DFT results

- Ge2Sb4Se3Te5 (No. 8): DFT (r2SCAN) (remark: doubtful: it includes the strain energy of another functional's geometry) formation enthalpy -0.13 eV/atom
- Mn4SbAs3 (No. 187): PW91 (remark: doubtful: it includes the strain energy of another functional's geometry) alloy formation enthalpy from the P63/mmc parent compounds MnSb and MnAs 24.88 meV/atom
- Cs2RbTaO8 (I-42m), As substituting for O (7-fold site), 1 in 16: HSE06+D3(BJ) (remark: doubtful) calculated largest gap near E_F 2.152 eV
- AlAs, (110) facet, 10.1 Å thick film: HSE06@PBE ionization potential (IP) 5.73 eV [experiment: AlAs (F-43m): ionisation energy 6 eV]
- ZrSi2O6 (C222): DFT (PBEsol) (remark: doubtful) hole effective mass (harmonic mean over directions) 1.943 mₑ
- NiSi2, (111)-oriented slab, roughly 9 angstroms thick: DFT (PBE) electronic DOS in a window of about ±0.2 eV centered on the Fermi energy 0.335 states/eV per atom
- ZrO2 (No. 137), (100) facet, 7.2 Å thick film: HSE06@PBE electron affinity 1.71 eV [experiment: ZrO2 (phase not stated): electron affinity 2.07 eV]
- CaSiGe (No. 160), (11-20) facet, 7.8 Å thick film: DFT (LDA) electronic DOS in a window of about ±0.2 eV centered on the Fermi energy 0.418 states/eV per atom
- WSiC2 (No. 186): PET-OMat-S (machine-learned potential) elastic stiffness c44 69.50 GPa
- CsInO2 (P63/mmc), (11-20) surface, 8.5 Å film: LAK ionization potential (IP) 3.65 eV
- Al5In2PAs6 (No. 1), neutral P_Al (site 1 of 5), 28-site supercell: HSE06@PBE (remark: doubtful) calculated largest gap near E_F 0.487 eV
- zinc-blende InP (F-43m), (110) surface, 16.9 Å film: DFT (PBEsol) electron affinity 4.36 eV [experiment: electron affinity 4.4 eV ((110) face, derived from the photoelectric threshold)]
- W2V2S5Te3 (Cm): r2SCAN+D3(BJ) formation enthalpy -0.70 eV/atom
- AlGaN2, (11-20)-oriented slab, thickness ≈ 8 Å, B substituted for the outermost Ga: DFT (LDA) electron affinity 3.29 eV
- RhGe, (100)-oriented slab, roughly 9 angstroms thick: DFT (LDA) calculated energy gap 0.00 eV
- InScO3 (No. 148), (0001) facet, 14.3 Å thick film: DFT (r2SCAN) average distance from each atom to its closest neighbor 2.069 angstrom, distance between the top and bottom atomic planes of the slab 12.34 angstrom, minimum atomic pair distance r_min 1.987 angstrom
- CoTiSi (No. 157), neutral V_Co, 27-site supercell: DFT (PBE) electronic DOS in a window of about ±0.4 eV centered on the Fermi energy 0.748 states/eV per atom
- Zr3Ti2N5 (C2/m), (100) surface, 7.1 Å film: SevenNet-0 (machine-learned potential) surface formation energy 1.70 J/m^2
- Bi7Si (No. 221): PET-OMat-S (machine-learned potential) (remark: doubtful: the cell and its end members may not have kept one structure) enthalpy of mixing ΔH_mix with respect to pure Pm-3m silicon and Pm-3m bismuth 141.7 meV/atom
- AlGaIn2N4 (No. 156), (11-20) facet, 6.7 Å thick film: DFT (LDA) electron affinity 4.78 eV
- Cu2GeSe3 (Cc), (010) surface, 17.9 Å film: r2SCAN+rVV10 (remark: doubtful: it includes the strain energy of another functional's geometry) surface formation energy 0.56 J/m^2
- Ru2VTa (No. 123), (110) facet, 4.1 Å thick film: DFT (PBE) (remark: doubtful: it includes the strain energy of another functional's geometry) surface formation energy 2.49 J/m^2
- TiNbO4 (No. 65): DFT (PBEsol) a-axis lattice constant 6.620 angstrom, b-axis length 6.755 angstrom, unit-cell parameter c 2.956 angstrom, ρ 5.144 g/cm3, average distance from each atom to its closest neighbor 1.982 angstrom, minimum atomic pair distance r_min 1.970 angstrom
- Pb3Cd2MgO6 (No. 44): r2SCAN+rVV10 average electron effective mass 0.39 mₑ
- Cu4Ni, (001)-oriented slab, slab thickness ca. 11 Å, Miller indices {311} referred to the underlying cubic lattice: BLYP calculated energy gap 0.00 eV
- SnGe2Si3N8 (No. 5), In_Si (site 2 of 2), 1 out of 6: PBE+D3(BJ) total magnetization of the cell 1 μB, largest local magnetic moment (spin contribution) 0.173 μB
- PbSiC2 (No. 156), neutral Li_i, 36-atom simulation cell, with respect to the elemental phases: DFT (PBEsol) formation enthalpy 0.69 eV
- Ca2NH (No. 164), (10-10) facet, 6.0 Å thick film: vdW-DF-C09 electron affinity 0.75 eV
- WMoS3Se (R3m), under -1.5% of biaxial strain in the (0001) plane (on the ordered crystal's own axes): DFT (LDA) calculated largest gap near E_F 0.862 eV, calculated gap between the highest occupied and lowest unoccupied levels 0.862 eV
- IrSe2 (No. 12): DFT (r2SCAN) formation enthalpy -0.40 eV/atom
- BiSrS2F (No. 129), nanosheet, 1-layer-thick film: r2SCAN+D3(BJ) ionization potential (IP) 5.27 eV
- Mn2SrAs2 (No. 164), P_As, 1 out of 12: DFT (r2SCAN) (remark: not the ground state; doubtful: it includes the strain energy of another functional's geometry) substitution energy -0.10 eV